Computed values

ScIn5 (Cmmm)
functional: DFT (r2SCAN)
formation energy per atom: -0.19 eV/atom

triclinic Ag<sub>5</sub>Br<sub>7</sub> (#2)
functional: r2SCAN+rVV10
formation energy per atom: -0.37 eV/atom

CsRbCaH4 (I4mm)
functional: DFT (r2SCAN)
formation energy per atom: -0.44 eV/atom

tetragonal Ga<sub>4</sub>Zn<sub>3</sub>AuBa<sub>2</sub> (#115)
functional: DFT (r2SCAN)
formation energy per atom: -0.42 eV/atom

rhombohedral ThY<sub>3</sub>Li<sub>4</sub>S<sub>8</sub> (#166)
functional: DFT (r2SCAN)
formation energy per atom: -2.05 eV/atom

orthorhombic Sn<sub>3</sub>NiY (#57)
functional: DFT (r2SCAN)
formation energy per atom: -0.43 eV/atom

orthorhombic GaHf<sub>3</sub>C (#63)
functional: DFT (r2SCAN)
formation energy per atom: -0.77 eV/atom

orthorhombic NiCo<sub>2</sub>Hf<sub>2</sub> (#71)
functional: DFT (r2SCAN)
formation energy per atom: -0.25 eV/atom

Sr6MgZn5 (Cmmm)
functional: DFT (r2SCAN)
formation energy per atom: -0.13 eV/atom

Cu2AuAl2 (C2/m)
functional: DFT (r2SCAN)
formation energy per atom: -0.24 eV/atom

orthorhombic AlYB<sub>4</sub> (#65)
functional: DFT (r2SCAN)
formation energy per atom: -0.54 eV/atom

monoclinic Sn<sub>2</sub>OBr<sub>2</sub> (#12)
functional: r2SCAN+rVV10
formation energy per atom: -1.05 eV/atom

orthorhombic Ga<sub>4</sub>CuRu<sub>3</sub> (#47)
functional: DFT (r2SCAN)
formation energy per atom: -0.33 eV/atom

orthorhombic K<sub>8</sub>As<sub>2</sub>Te (#71)
functional: r2SCAN+rVV10
formation energy per atom: -0.67 eV/atom

SrRhPtGa2 (I-4m2)
functional: DFT (r2SCAN)
formation energy per atom: -0.84 eV/atom

orthorhombic Al<sub>2</sub>IrSc<sub>8</sub> (#71)
functional: DFT (r2SCAN)
formation energy per atom: -0.41 eV/atom

hexagonal Zn<sub>3</sub>Pt<sub>2</sub>Mg (#191)
functional: DFT (r2SCAN)
formation energy per atom: -0.54 eV/atom

hexagonal Hg<sub>3</sub>Er (#194)
functional: DFT (r2SCAN)
formation energy per atom: -0.40 eV/atom

cubic Sc<sub>3</sub>BBi (#221)
functional: DFT (r2SCAN)
formation energy per atom: -0.65 eV/atom

monoclinic C<sub>20</sub>H<sub>28</sub>MnNa<sub>2</sub>O<sub>26</sub> (#12)
functional: r2SCAN+U+rVV10
formation energy per atom: -0.95 eV/atom

orthorhombic CrEuH<sub>5</sub> (#62)
functional: DFT (r2SCAN)
formation energy per atom: -0.39 eV/atom

tetragonal MgTlKF<sub>4</sub> (#107)
functional: DFT (r2SCAN)
formation energy per atom: -3.06 eV/atom

SnSbTe4 (C2/m)
functional: r2SCAN+rVV10
formation energy per atom: -0.09 eV/atom

tetragonal CuPtCo (#129)
functional: DFT (r2SCAN)
formation energy per atom: -0.09 eV/atom

marcasite-type NiSe2 (Pnnm)
functional: DFT (r2SCAN)
formation energy per atom: -0.32 eV/atom
measured: NiSe2 (Pa-3): formation enthalpy -109 kJ/mol (give or take 0.044, at 298 K)

Pt2GaSi2 (P63/mmc)
functional: DFT (r2SCAN)
formation energy per atom: -0.64 eV/atom

orthorhombic RuMn<sub>3</sub>Nb<sub>4</sub> (#47)
functional: DFT (r2SCAN)
formation energy per atom: -0.05 eV/atom

monoclinic PtRhLa<sub>4</sub> (#15)
functional: DFT (r2SCAN)
formation energy per atom: -0.71 eV/atom

tetragonal Al<sub>8</sub>Mn<sub>4</sub>Hf (#139)
functional: DFT (r2SCAN)
formation energy per atom: -0.32 eV/atom

Sr2LaPt9 (R-3m)
functional: DFT (r2SCAN)
formation energy per atom: -0.88 eV/atom

Sc6CSe2 (P21/c)
functional: DFT (r2SCAN)
formation energy per atom: -0.98 eV/atom

K2LiLuSb2 (Ibam)
functional: r2SCAN+rVV10
formation energy per atom: -0.85 eV/atom